Simulation summary

[rev-vdW-DF2] GeSb2S4 (space group R3m), +1.5% biaxial strain in the (0001) plane (remark: doubtful: the gap is so narrow that the bands may be inverted): hole mass (harmonic mean over directions) = 0.350 m_e
[r2SCAN] HfZrTi₄N₆ (space group #12): density of states within about 0.4 eV of the Fermi level = 0.403 states/eV per atom
[PBEsol] WMoN₂ (space group #194), ε_biax = +1.6% in the (0001) plane: lattice constant a = 2.877 Å, lattice constant c = 11.32 Å, density = 12.60 g/cm³, mean distance to the nearest neighbour = 2.171 Å, shortest distance from W to its first shell of neighbours = 2.204 Å, longest distance from W to its first shell of neighbours = 2.204 Å
[PBE+D3(BJ)] Hg2TeO3 (space group Pma2), at 1.5 GPa: volume = 18.3 Å³ per atom [expt.: Hg2TeO3 (Pma2) at ambient pressure: volume = 19.69 Å³/atom (diffraction)]
[HSE06@PBE] CdZnSSe (space group #8), +3% equibiaxial strain in (010), other strain components zero: calculated band gap = 1.57 eV [expt.: Cd0.5Zn0.5S0.5Se0.5 (wurtzite, P63mc): band gap = 2.45 eV (film, 300 K, optical transmission)]
[LAK] Sc5Al2P7 (space group C2/m), -2% biaxial strain in the (010) plane: calculated band gap = 0.00 eV
[SevenNet-0 (machine-learned potential)] Sr2HfRuO6 (space group P4/mmm): bulk modulus = 155 GPa
[PET-OMat-S (machine-learned potential)] WRuAl₃ (space group #107): lowest optical phonon at the zone centre (negative if imaginary) = 124.2 cm⁻¹
[r2SCAN0] CsLiMoSe4 (space group F-43m): calculated smallest direct gap = 2.762 eV
[r2SCAN0] CoCl₂ (space group #12), in the MnCl₂ lattice: calculated band gap = 5.60 eV [expt.: unstrained CoCl2 (R-3m): optical gap = 3.35 eV (single crystal, charge-transfer absorption edge)]
[rVV10] Rb₂PbCdCl₆ (space group #123): calculated band gap = 1.00 eV
[SevenNet-l3i5 (machine-learned potential)] Nb₂CN (space group #166), ε_biax = -0.75% in the (0001) plane: energy relative to the unstrained cell = 1.450 meV/atom, mean in-plane stress, positive in tension = -2.732 GPa
[revPBE] Pb₂SSe (space group #123), +2% uniaxial deformation along [001]: calculated smallest direct gap = 0.251 eV [expt.: unstrained PbS0.5Se0.5 (alloy, Fm-3m): band gap = 0.33 eV (300 K)]
[Stillinger-Weber (force field)] HgTe (space group #181) (remark: without LO-TO splitting): highest zone-center phonon frequency = 156 cm⁻¹ [expt.: HgTe (zinc blende, F-43m): highest zone-centre phonon = 116 cm⁻¹ (film, 1.5 K, resonant Raman scattering)]
[LDA] half-Heusler ScAuSn (space group F-43m): calculated smallest direct gap = 1.273 eV
[PBE] orthorhombic IrSi, shear strain of +4.5% between the [100] and [010] directions (remark: without LO-TO splitting): highest zone-center phonon frequency = 421 cm⁻¹
[revPBE] Li₂Cl₃ (space group #167): density of states within about 0.2 eV of the Fermi level = 1.018 states/eV per atom
[vdW-DF-cx] LuInN₂ (space group #123): density of states within about 0.2 eV of the Fermi level = 0.044 states/eV per atom
[r2SCAN+D3(BJ)] Ga3ScO6 (space group R32): volume = 10.1 Å³ per atom
[LDA] YMoSe₃ (space group #156), ε_biax = +3.6% in the (0001) plane: density of states within about 0.2 eV of the Fermi level = 0.888 states/eV per atom, spin polarisation near the Fermi level = -19.86 %, largest spin moment on one atom = 0.686 μB
[GFN1-xTB (tight binding)] Zr₂Se₃S (space group #8), ε_biax = +0.5% in the (100) plane (remark: doubtful: it relaxed to a cell whose proportions differ from the given one's by over 8%): energy relative to the unstrained cell = 0.368 meV/atom, mean in-plane stress, positive in tension = 0.483 GPa
[r2SCAN+rVV10] NaGaS₂ (space group #187), in the InGaS₂ lattice: calculated band gap = 0.00 eV
[MACE-MPA-0 (machine-learned potential)] BaZrS3 (space group P63/mmc): volume = 26.5 Å³ per atom
[MACE-MPA-0 (machine-learned potential)] HfZrAlN₃ (space group #156): volume = 11.0 Å³ per atom